Calculated properties

## Co3PtCu [R3m], at 2.5 GPa
EAM (force field) results
volume: 11.9 Å³ per atom

## PbZn7S7Se [P3m1]
PET-MAD-S 1.6 (machine-learned potential) results
volume: 21.3 Å³ per atom

## Al3Te2Se2 [C2/m], (100)-plane biaxial strain: -0.75%
PET-MAD-S 1.6 (machine-learned potential) results
volume: 23.3 Å³ per atom

## ScCuO3 [Pbcm]
DFT-PBEsol results
volume: 10.5 Å³ per atom

## WAu4 [I4/m]
DFT-PBEsol results
volume: 16.6 Å³ per atom

## RuCo2Si4 [R-3m]
GFN1-xTB (tight binding) results
volume: 14.3 Å³ per atom

## LaGaSe2 [Cm]
PBE0 results
volume: 24.8 Å³ per atom

## CuP2MoSe6 [C2]
rev-vdW-DF2 results
volume: 22.6 Å³ per atom

## Y3Pd [Cmcm], 6 GPa
DFT-r2SCAN results
volume: 25.1 Å³ per atom

## W5Se2 [I4/mmm]
HSE06+D3(BJ) results
volume: 16.4 Å³ per atom

## double perovskite barium iron molybdate
DFT-r2SCAN results
volume: 13.1 Å³ per atom
measured: volume 13.13 Å³/atom (diffraction)

## MnTiCl6 [R-3]
DFT-r2SCAN results
volume: 22.6 Å³ per atom

## magnesium zirconate (MgZrO3) [R-3]
MACE-MPA-0 (machine-learned potential) results
volume: 12.1 Å³ per atom

## BaAl2Fe2O7 [P63/m], at 4.5 GPa
DFT-HSE06 results
volume: 12.2 Å³ per atom

## Cs2UO4 [I4/mmm]
DFT-HSE06 results
volume: 20.8 Å³ per atom

## C3I3N3 [R-3c]
rVV10 results
volume: 21.4 Å³ per atom

## CoPtAg2Al4 [P4mm]
DFT-PBEsol results
volume: 14.4 Å³ per atom

## Hf3MoC2N2 [R-3m]
DFT-PBEsol results
volume: 11.2 Å³ per atom

## SrAuAl2Ge [I4mm], at 1 GPa
DFT-PBEsol results
volume: 20.3 Å³ per atom

## SrPd2AsP3 [Imm2], (010)-plane biaxial strain: -1.6%
DFT-r2SCAN results
volume: 19.8 Å³ per atom

## CdIn2GeSb4 [I-42m]
DFT-PBEsol results
volume: 32.5 Å³ per atom

## Ta4W3Ru [C2/m]
DFT-PBEsol results
volume: 16.3 Å³ per atom

## Pt2Ni2AgRu3 [Amm2]
DFT-r2SCAN results
volume: 13.7 Å³ per atom

## Mg3Y4Fe2 [P2/m]
DFT-HSE06 results
remark: doubtful: it relaxed to a cell whose proportions differ from the given one's by over 8%
volume: 25.5 Å³ per atom